Computed values

Calculations on α-BaCu₂Se₂ with r²SCAN yield a shear modulus of 31 GPa and a Young's modulus of 79 GPa.

With r2SCAN+rVV10, we obtain for Te2Cl (space group C2/m) a net moment of 0.00 μB/atom.

Experimentally, Bi2O3 (phase not stated) has a band gap of 2.8 eV (n-type). With r2SCAN+rVV10, we obtain for bismuth sesquioxide (space group Iba2) a calculated band gap of 2.35 eV.

With r²SCAN, we obtain for Mo₃O₃Cl₁₁ (space group Cm) an energy of formation of -1.28 eV/atom.

With r²SCAN, we obtain for K₆OSeI₂ (space group Fm3̄m) an energy of formation of -1.39 eV/atom.

With PBE, we obtain for EuNi12B6 (space group R-3m) an energy of formation of -0.37 eV/atom.

With HSE06, we obtain for NaAgP2S6 (space group C2) a volume of 25.9 Å³/atom.

With r²SCAN, we obtain for CaLuRu₂B₄ (space group Pmc2₁) a volume of 12.1 Å³/atom.

Calculations on NbVCN (space group P3̄m1) with r²SCAN yield a largest atomic moment of 1.27 μB, a magnetisation of 0.00 T, a size of the spin polarisation at Fermi level of 0.0 % and a lead of parallel spins over the best other order of -23 meV per magnetic atom.

Calculations on BaHgSe₂ (space group Pmc2₁) with PBE yield a density of 6.36 g/cm³, an energy above competing phases of -23 meV/atom and a cohesive energy of 3.00 eV/atom.

Calculations on Mg₃Sc₂Si₃O₁₂ (space group Pnma) with an optimally tuned hybrid (PBE-based) yield a calculated excess of the least direct gap over the band gap, by the optimally tuned hybrid of 0.00 eV, a tuned share of exact exchange at short range of 35.9 % and a spread of the Wannier function that it's tuned on of 0.85 Å².

Calculations on Rb2O (space group R-3m) with r2SCAN+rVV10 yield a calculated band gap of a free layer of 0.36 eV.

With r²SCAN, we obtain for YMgSn (space group I4/mmm) a net moment of 0.00 μB/atom.

With PBE, we obtain for Ca₃BN₃ (space group P4/mmm) a net moment of 0.00 μB/atom.

With r2SCAN+D4, we obtain for PCl₄ (space group Cm) an energy of formation of -0.79 eV/atom.

Calculations on Mn₂InO₄ (space group Imma) with r2SCAN+rVV10 yield a density of 5.73 g/cm³ and a cohesive energy of 4.96 eV/atom.

Calculations on LaLuTeSe₂ (space group Cmcm) with r²SCAN yield a density of 6.80 g/cm³ and a cohesive energy of 5.13 eV/atom.

Experiment gives FeZrCl6 (P-31c) a volume of 25.20 Å³/atom (diffraction). Calculations on FeZrCl6 (space group P-31c) with r2SCAN+rVV10 yield a volume of 24.5 Å³/atom.

With PBE, we obtain for La₂Ir₈B₇ (space group P1) a volume of 13.8 Å³/atom.

Calculations on CsPdF3 (space group Pm-3m) with r²SCAN yield a density of 5.90 g/cm³, an energy above competing phases of -21 meV/atom and a cohesive energy of 3.63 eV/atom.

With HSE06, we obtain for TlV₂O₄(IO₃)₃ (space group Ima2) a calculated least direct gap of 2.66 eV and a calculated band gap with spin-orbit coupling of 2.66 eV.

Calculations on lithium hexafluoromanganate(IV) (space group R32) with r²SCAN yield an energy of formation of -2.82 eV/atom.

With r²SCAN, we obtain for Eu₂H₃S₃Cl (space group Pm) a net moment of 1.56 μB/atom.

With r²SCAN, we obtain for MnFeCo₃ (space group R3m) a largest atomic moment of 3.35 μB, a magnetisation of 2.37 T, a size of the spin polarisation at Fermi level of 44 % and a lead of parallel spins over the best other order of 177 meV per magnetic atom.

With HSE06, we obtain for CsLuZn3Te5 (space group R3m) a calculated least direct gap of 2.02 eV.

Calculations on Si₂O₃Br₂ (space group R3) with r2SCAN+rVV10 yield an energy of formation of -2.24 eV/atom.

Calculations on RaSrHf₂O₆ (space group Cmmm) with r²SCAN (remark: without LO-TO splitting) yield a top optical phonon of 820 cm-1.

Calculations on K₂MnSe₂ (space group Ibam) with r2SCAN+rVV10 yield a density of 3.29 g/cm³ and a cohesive energy of 3.43 eV/atom.

Calculations on RbSn3As3 (space group Cmc21) with r²SCAN yield a volume of 32.5 Å³/atom.

With r2SCAN+U+rVV10, we obtain for Tl₂V₂Br₅F (space group P1̄) an energy of formation of -1.33 eV/atom.

Calculations on ZrNb₂Si₆ (space group C222) with PBE yield a shear modulus of 127 GPa and a Young's modulus of 301 GPa.

When SnBr2 (Pnma) is measured, the band gap is 3.4 eV (powder, 300 K, diffuse reflectance). Calculations on tin dibromide (space group P6₃/m) with HSE06 yield a calculated band gap of 3.19 eV.